Calculated properties

* kesterite Cu2GeS4Zn: BLYP lattice constant a 5.479 angstrom, length of lattice vector c 10.866 angstrom [experiment: a = 5.342, c = 10.51 Å (X-ray diffraction)]
* Tl4PbTe3 (I4/mcm), on the r2SCAN+rVV10 structure: CAM-B3LYP calculated minimum direct energy gap 2.50 eV [experiment: band gap = 0.19 eV (tetragonal, single crystal, ellipsometry / UV-vis diffuse reflectance)]
* WOCl4 (I4): HSE calculated minimum direct energy gap 3.11 eV
* luberoite (Pt5Se4): PET-MAD (a learned potential that was trained on r²SCAN), at its own relaxed structure and not DFT's formation energy from the elements -0.37 eV per atom [experiment: formation enthalpy = -241.67 kJ/mol, or -0.27831 eV/atom]
* α-Zr (P63/mmc): r²SCAN0 effective isotropic shear modulus μ 57.4 GPa, aggregate Young's modulus 144 GPa, ν (polycrystalline) 0.259, second-order elastic constant C11 179 GPa, second-order elastic constant C12 62.9 GPa, second-order elastic constant C13 61.1 GPa [experiment: shear modulus = 36 GPa (α (hcp)), Young's modulus = 99 GPa (polycrystal, 325 K, quasistatic, commercial heat-exchanger material), Poisson's ratio = 0.35 (α), C11 = 143.4 GPa (hcp, single crystal, 298 K), C12 = 72.8 GPa (single crystal, ultrasonic), C13 = 65.4 GPa (single crystal, 300 K)]
* YIG (Fe5O12Y3): GGA-PBE electronic dielectric constant 9.36 [experiment: electronic permittivity = 5 (garnet, approximate value)]
* Tl (P63/mmc): BLYP bulk modulus B 18 GPa [experiment: bulk modulus = 35.9 GPa (300 K)]
* rock-salt MgO: PET-MAD, Reuss's bound at 300 K, on a structure that the potential relaxed and DFT didn't bulk modulus B 153 GPa [experiment: bulk modulus = 160.3 GPa (periclase)]
* β-Ga2Se3 (Cc, no. 9): optB88-vdW formation energy from the elements -0.58 eV per atom [experiment: Ga2Se3 (cubic, F-43m): formation enthalpy = -408.8 kJ/mol (298 K)]
* Mn2Mo3O8 (P63mc): r²SCAN0 formation energy from the elements -2.15 eV per atom
* tenorite (CuO): LAK volume 11.3 Å^3/atom [experiment: volume = 9.85 Å³/atom (diffraction)]
* tetragonal CuFeSe2 (P-42m, no. 111): r²SCAN formation energy from the elements -0.39 eV per atom